Calculated properties

- monoclinic C6 Ta2 V1 W3 in Cm, -1% biaxial strain in the (010) plane: DFT-PBEsol density of states within about 0.4 eV of the Fermi energy 0.525 states/eV per atom, strain energy per atom 5.691 meV atom⁻¹, direction-averaged in-plane stress σ$_{ip}$ (positive for tension) -7.995 GPa
- AuCdSn2 in P-6m2, P-6m2 order with 50% unlike pairs: DFT-PBE density of states within about 0.4 eV of the Fermi energy 0.450 states/eV per atom
- ThCr2Si2-type LaCo$_2$P$_2$ in I4/mmm, spins alternating (001) planes: DFT-PBEsol density of states within about 0.4 eV of the Fermi energy 0.783 states/eV per atom, highest spin moment of any atom 0.291 μ_B, total energy with respect to the ferromagnetically initialised solution 0.38 meV per Co atom; vs measured: LaCo2P2 (tetragonal, I4/mmm): ordered moment 0.4 μB (for Co)
- orthorhombic Nb1 W1 in Cmmm: DFT-PBEsol density of states within about 0.4 eV of the Fermi energy 0.699 states/eV per atom